DFT results

formula, space group, case, measured, functional, remark, ω_max(Γ) [cm⁻¹]
InGa₄AlN₆, Cm, -, -, PET-OMat-S (machine-learned potential), without LO-TO splitting, 700
ordered W₀.₅Mo₀.₅S₂, -, 2D sheet, -, optB88-vdW, without LO-TO splitting, 443
InScO₃, R32, -, -, SevenNet-l3i5 (machine-learned potential), without LO-TO splitting, 588
MoTe₂ (molybdenum ditelluride), -, "2D sheet, biaxially strained in plane by +2.4%", -, r²SCAN, without LO-TO splitting, 287
Sn₄ZnO₅, R3̄m, -, -, SevenNet-0 (machine-learned potential), without LO-TO splitting, 394
HgMgSeTe, R3m, -, -, SevenNet-l3i5+D3(BJ) (machine-learned potential), without LO-TO splitting, 262
Sc₃InAl₂N₆, P4mm, under biaxial strain of +1.6% in the (001) plane, -, PBE, without LO-TO splitting, 801
ZrTa₂W₂Cr, C2/m, -, -, PBEsol, without LO-TO splitting, 373
Sc2GaN3, P-3m1, on the lattice of Sc2AlN3, -, PBE, without LO-TO splitting, 664
2H-indium arsenide, -, -2% strain applied along the [11̄00] axis, "InAs (P63mc): highest zone-centre phonon 217.2 cm⁻¹ (nanostructure, 78 K, Raman scattering)", PBE, without LO-TO splitting, 204
CSi9, R3m, -, -, GFN1-xTB (tight binding), without LO-TO splitting, 645
PtTe₂ (platinum ditelluride), -, 2D sheet, -, PBEsol, without LO-TO splitting, 182
CuCdS2, C2/m, -, -, PET-OMAD-S (machine-learned potential), without LO-TO splitting, 319
HfSi₅C₆, P3m1, -, -, PET-OMat-S (machine-learned potential), without LO-TO splitting, 892
RuO₂ (ruthenium dioxide), P4₂/mnm, under 9 GPa pressure, "RuO2 (rutile, P42/mnm) at ambient pressure: highest zone-centre phonon 716 cm⁻¹ (single crystal, B2g, highest of Raman-active modes only, Raman scattering)", GFN1-xTB (tight binding), without LO-TO splitting, 594
InSe, -, "sheet, +2% biaxial strain in its plane", -, LDA, without LO-TO splitting, 225
Ti5Al3N8, C2/m, -, -, PET-OMat-S (machine-learned potential), without LO-TO splitting, 676
CoNiCu, Imm2, -, -, EAM (force field), without LO-TO splitting, 266
Nb3Ru6Co2Ni, Pmm2, -, -, PET-OMat-S (machine-learned potential), without LO-TO splitting, 221
FeB-type TiSi, Pnma, "+3% uniaxial strain along [001], other dimensions held", -, r²SCAN, without LO-TO splitting, 448
MgCu₂ Laves phase, -, -, -, PET-MAD-S 1.6 (machine-learned potential), without LO-TO splitting, 306
WGe2, I4/mmm, at 3 GPa, -, PBEsol, without LO-TO splitting, 275
Al3NPAs, P3m1, -, -, r²SCAN, without LO-TO splitting, 694
Ni₃Sn₂Sb₂, C2/m, -, -, PBE, without LO-TO splitting, 222
2H-copper indium oxide, P6₃/mmc, +3% axial strain along [0001] at fixed cross-section, "unstrained CuInO2 (3-layer polytype, R-3m): highest zone-centre phonon 678 cm⁻¹ (powder, Raman)", PBEsol, without LO-TO splitting, 648
Pb₂TiSnO₆, Pmm2, -, -, PBE, without LO-TO splitting, 691
Ta₂WRu, P4/mmm, +3% axial strain along [110] at fixed cross-section, -, PET-OMat-S (machine-learned potential), without LO-TO splitting, 201
PbGe₃Si₂N₈, C2, -, -, PET-MAD-S 1.6 (machine-learned potential), without LO-TO splitting, 950
PdSi (palladium monosilicide), F4̄3m, under 12 GPa pressure, -, RPBE, without LO-TO splitting, 374
ordered HgSe₀.₈Te₀.₂, I4̄m2, -, -, Stillinger-Weber (force field), without LO-TO splitting, 213
TaSbO₅, Pm, +2.4% strain applied along the [010] axis, -, PBE, without LO-TO splitting, 857
RuCoNiSi₆, P3m1, -, -, SevenNet-l3i5 (machine-learned potential), without LO-TO splitting, 406